Q: What does PET-OMAD-S (machine-learned potential) give for Rb2IBr (space group P4/mmm)?
A: The atomic volume is 45 Å3/atom.

Task: estimate the PBEsol result for ordered Sn$_{0.25}$Si$_{0.75}$ (space group P$\bar{4}$m2).
Answer: single-crystal elastic constant C44 55.94 GPa, Hill-averaged Poisson ratio 0.248, Vickers hardness (empirical model) 6.954 GPa, longitudinal wave speed c$_L$ in a polycrystal 6.151 km s⁻¹, S-wave velocity of the polycrystalline material 3.560 km s⁻¹ and elastic-constant Debye temperature T$_D$ 412.5 K

Q: What does PBE give for CdI2-type palladium ditelluride (-4.5% axial strain in the [11$\bar{2}$0] direction)?
A: The calculated band gap is 0.0 eV.
In the lab, unstrained PdTe2 (P-3m1) shows a band gap of 0 eV (a metal, no gap).

Q: What does PET-OMAD-S (machine-learned potential) give for ordered Sc$_{0.5}$Ga$_{0.5}$N (space group P3m1)?
A: The formation enthalpy is -1.1 eV/atom.

Task: estimate the PBE result for digold sulfide (space group Pn$\bar{3}$m) (external pressure of 4 GPa).
Answer: atomic volume 24 Å3/atom
Measurements on Au2S (Pn-3m) at ambient pressure find a volume of 21.09 Å³/atom (diffraction).

Q: What does GW (G₀W₀@PBEsol) give for griceite (lithium fluoride) (+3% axial strain in the [001] direction)?
A: The calculated band gap is 13.3 eV.
Experiment gives unstrained LiF (rock salt, Fm-3m) a band gap of 13.7 eV (mostly low-temperature values).

Task: estimate the PBEsol result for ordered In$_{0.5}$Al$_{0.5}$P$_{0.75}$As$_{0.25}$ (space group P3m1).
Answer: wavenumber of the lowest-lying optical phonon at the Brillouin zone centre (negative if imaginary) 43.71 cm^-1, average κ$_L$ at 300 K 27.98 W/mK, lattice thermal conductivity κ$_⊥$ (normal to c) at 300 K 32.42 W/mK, κ$_{ph}$ ∥ c at 300 K 19.09 W/mK and average lattice thermal conductivity of the isotopically pure crystal at 300 K 28.04 W/mK

Task: estimate the PBEsol result for ordered Ga$_{0.5}$Al$_{0.5}$N (space group R3m) (external pressure of 4.5 GPa).
Answer: change in cell volume -2.175 %